DFT results

Experimentally, Si3N4 (P31c) has an optical gap of 5.6 eV (powder, diffuse reflectance edge). We ran HSE06 on α-silicon nitride (P31c) and found that its calculated lowest direct bandgap is 6.21 eV.
When tetragonal barium squarate (I4/mcm) is calculated with r2SCAN, the enthalpy of formation is -1.27 eV atom⁻¹.
We ran r²SCAN+U on orthorhombic Mg₂CoV₂O₈ (Cmce) (remark: the magnetic order is undecided) and found that its highest magnetic moment on any atom is 2.59 Bohr magnetons, its magnetisation μ_0M is 0.24 T and its energy of the lowest non-ferromagnetic order relative to the ferromagnetic state is 0.0 meV per magnetic atom.
We ran r2SCAN on hexagonal Gd₂NiP₂ (P6₃/mmc) and found that its volume is 19.6 Å3/atom.
When tetragonal Ca₇Sb₃N₂ (I4/mmm) is calculated with r2SCAN, the mean interband contribution to Im ε between 800 and 2500 nm is 6.3, the volume-normalized absorption cross-section of a small spherical particle in water, averaged over λ = 700–1350 nm is 10.4 μm² per μm³ and the volume-normalized absorption cross-section of a small spherical particle in water, averaged over λ = 400–700 nm is 2.7 μm² per μm³.
We ran r²SCAN+U on Ni3O4 (Cmmm) and found that its enthalpy of formation is -1.06 eV atom⁻¹.
We ran r2SCAN on AlTaO4 (C2/m) and found that its static dielectric constant is 11.1.
When rhombohedral LiScS₂ (R3̄m) is calculated with r2SCAN, the net spin moment is 0.00 Bohr magnetons per atom.
When triclinic copper metavanadate (P1̄) is calculated with r²SCAN+U, the calculated Kane parameter E_p for the transition across the lowest direct bandgap is 0.10 eV, the calculated offset of the absorption edge above E_g is 0.49 eV, the birefringence (λ = 589 nm) is 0.361 and the real refractive index (589 nm) is 2.62.
We ran derived from AMSET without the carriers' screening of phonons (r²SCAN's bands fitted to HSE06's, with spin-orbit coupling), and from the phonons' Boltzmann equation (r²SCAN+rVV10) on tetragonal LiCd₂InTe₄ (I4̄2m) and found that its dimensionless figure of merit at 600 K, optimised over electron concentration, with the phonon thermal conductivity scaled from 300 K is 0.139.
When trigonal MnCo₃Ge₂ (P3̄m1) (no spin) is calculated with r2SCAN, the volume is 11.2 Å3/atom.
We ran r2SCAN on hexagonal Li₂Ca₃N₆ (P6₃/mcm) and found that its modulus of rigidity (G) is 44 GPa and its modulus of elasticity is 110 GPa.
When orthorhombic In₅P₃Te₃ (Pmm2) is calculated with HSE06, the phonon mean free path at 50% cumulative lattice thermal conductivity at 300 K (BTE, HSE06) is 37.1 nm and the four-phonon scattering rate normalized to the total rate for heat-carrying phonons at 300 K (BTE at the HSE06 level) is 23.1 %.
We ran r2SCAN on the (331) surface of Na2Te (Fm-3m) and found that its surface energy per unit area is 0.29 J m⁻².
When Bi2TeS2 (R3m) is calculated with r²SCAN+rVV10, the d_h is 16.2 pC/N, the lowest eigenvalue of the piezoelectric strain tensor d_3jk (field along polar axis 3) is -0.6 pC/N, the maximum shear piezoelectric coefficient is 42.8 pC/N and the highest piezoelectric coupling k² for thickness-shear vibration is 3.0 %.
We ran r2SCAN on CuCd2GaS4 (Cm) and found that its compression modulus is 64 GPa.